Computed values

## indium gallium aluminum arsenide (In2Ga2AlAs5) (space group Cm, monoclinic), +1.5% uniaxial strain along [001], other dimensions held
GFN1-xTB (tight binding) results
remark: doubtful: the reference from which the result counts may be unsound
energy relative to the unstrained cell: -4.279 meV/atom

## ZrO2 (space group Pca21), +3% biaxial strain in the (100) plane, other dimensions held
PET-MAD-S 1.6+D3(BJ) (machine-learned potential) results
energy relative to the unstrained cell: 30.92 meV/atom
mean in-plane stress, positive in tension: 14.14 GPa

## lithium magnesium indium oxide (LiMg6InO8) (space group P4/mmm, tetragonal), +0.75% biaxial strain in the (110) plane
LAK results
theoretical band gap: 3.06 eV

## PtIr7Ge7Si (space group Cm, monoclinic)
PBEsol results
density of states within about 0.4 eV of the Fermi level: 0.375 states/eV per atom

## rhombohedral Bi (space group R-3m, rhombohedral), +3% uniaxial strain along [1-100], other dimensions held
r2SCAN results
remark: doubtful
density of states within about 0.2 eV of the Fermi level: 0.059 states/eV per atom

## Ga2AlB2N5 (space group Imm2, orthorhombic), -2.4% biaxial strain in the (001) plane
LDA results
theoretical smallest direct gap: 2.978 eV

## BiF3 (space group Fm-3m)
r2SCAN results
volume: 11.6 Å³/atom
observed: volume = 12.10 Å³/atom (295 K, diffraction)

## mullite-type Bi2Al4O9, -1.5% biaxial strain in the (001) plane
PET-OMat-S+D3(BJ) (machine-learned potential) results
energy relative to the unstrained cell: 4.466 meV/atom
mean in-plane stress, positive in tension: -4.040 GPa

## copper indium aluminum oxide (Cu3In2AlO6) (space group C2/m, monoclinic)
PBE0 results
theoretical smallest direct gap: 2.731 eV

## PbTiO2Se (space group Pmm2, orthorhombic)
SevenNet-0 (machine-learned potential) results
formation energy: -1.73 eV/atom

## B2 NiAl, -0.5% biaxial strain in the (001) plane
MACE-MPA-0 (machine-learned potential) results
lowest optical phonon at the zone centre (negative if imaginary): 276.6 cm⁻¹

## zinc blende AgBr
PBE+D3(BJ) results
Poisson's ratio (Hill average): 0.472
longitudinal speed of sound in a polycrystal: 2.577 km/s
transverse speed of sound in a polycrystal: 0.593 km/s
elastic Debye temperature: 64.76 K
observed: AgBr (Fm-3m): Poisson's ratio = 0.399, longitudinal speed of sound = 3.06 km/s (low temperature, LA phonon velocity near zone centre), Debye temperature = 144 K (298 K, calorimetric, fitted to room-temperature data)